1. fluorite-type SnO2: WC (remark: doubtful: it includes the strain energy of another functional's geometry) energy relative to the rutile structure 222.0 meV/atom
2. KLiS (space group P4/nmm): PET-OMat-S (machine-learned potential) mean lattice thermal conductivity at 300 K 2.571 W/(m K), lattice thermal conductivity across the c axis at 300 K 2.951 W/(m K), lattice thermal conductivity along the c axis at 300 K 1.812 W/(m K), mean lattice thermal conductivity at 300 K with a single isotope of each element 2.598 W/(m K)
3. B2 TiRu (space group Pm-3m): LDA density of states within about 0.2 eV of the Fermi level 0.270 states/eV per atom, mean Fermi velocity 6.885 10⁵ m/s, Drude plasma energy (mean over directions) 5.036 eV, resistivity times mean free path, ρλ (mean over directions) 14.13 10⁻¹⁶ Ω m²
4. tetragonal NaZnSb (space group P4/nmm, #129), -1% biaxial strain in the (001) plane: LDA density of states within about 0.2 eV of the Fermi level 0.072 states/eV per atom
5. cubic ZnSe, at 0.5 GPa: PBEsol lattice constant a 5.617 Å, density 5.410 g/cm³, mean distance to the nearest neighbour 2.432 Å, shortest distance from Zn to its first shell of neighbours 2.432 Å, longest distance from Zn to its first shell of neighbours 2.432 Å, change in volume -0.715 %; vs observed: ZnSe (F-43m) at ambient pressure: density 5.26 g/cm³ (theoretical density); ZnSe (cF8, F-43m) at ambient pressure: a = 5.66 Å
6. orthorhombic CaSSe4 (space group Cmcm, #63): MACE-MPA-0 (machine-learned potential) (remark: without LO-TO splitting) highest zone-center phonon 330 cm⁻¹
7. zinc-blende AlAs (space group F-43m), -0.8% biaxial strain in the (110) plane: HSE06@PBE computed smallest direct gap 2.847 eV; vs observed: unstrained AlAs (F-43m): smallest direct gap 2.9 eV (300 K)
8. tetragonal LiCu2P2 (space group I4/mmm, #139): r2SCAN resistivity times mean free path, ρλ (along c) 16.54 10⁻¹⁶ Ω m²
9. plattnerite (PbO2): PBEsol volume 14 Å³ per atom; vs observed: volume 13.88 Å³/atom (diffraction)
10. rock-salt ZrC (space group Fm-3m): PBE volume 13 Å³ per atom; vs observed: volume 12.98 Å³/atom (298 K, diffraction)
11. tetragonal Hf2Si (space group I4/mcm, #140): PBEsol volume 18 Å³ per atom
12. RuW2MoC4 (space group Pmm2): PBEsol phonon-limited resistivity at 300 K 24 μΩ cm
13. CsCl-type ZrRu: PBEsol phonon-limited resistivity at 300 K 6 μΩ cm
14. trigonal CaCd2P2 (space group P-3m1, #164): PET-OMAD-S (machine-learned potential) shear modulus (Hill average) 34.78 GPa, Young's modulus (Hill average) 87.78 GPa, elastic constant C11 123.1 GPa, elastic constant C12 45.75 GPa, elastic constant C13 34.06 GPa, elastic constant C33 89.08 GPa
15. trigonal ZrNbCN (space group P3m1, #156): PET-MAD-S 1.6 (machine-learned potential) volume 12 Å³ per atom
16. LuAuGe (space group P63mc): LDA volume 19 Å³ per atom; vs observed: volume 19.68 Å³/atom (diffraction)